Rb2Bi(IO3)5 (Aem2): calculated and measured properties

Volume. Calculations give 17.5 Å³/atom with DFT (r2SCAN) and 17.43 Å³/atom with r²SCANh. In the lab it is 17.37 Å³/atom (298 K, diffraction).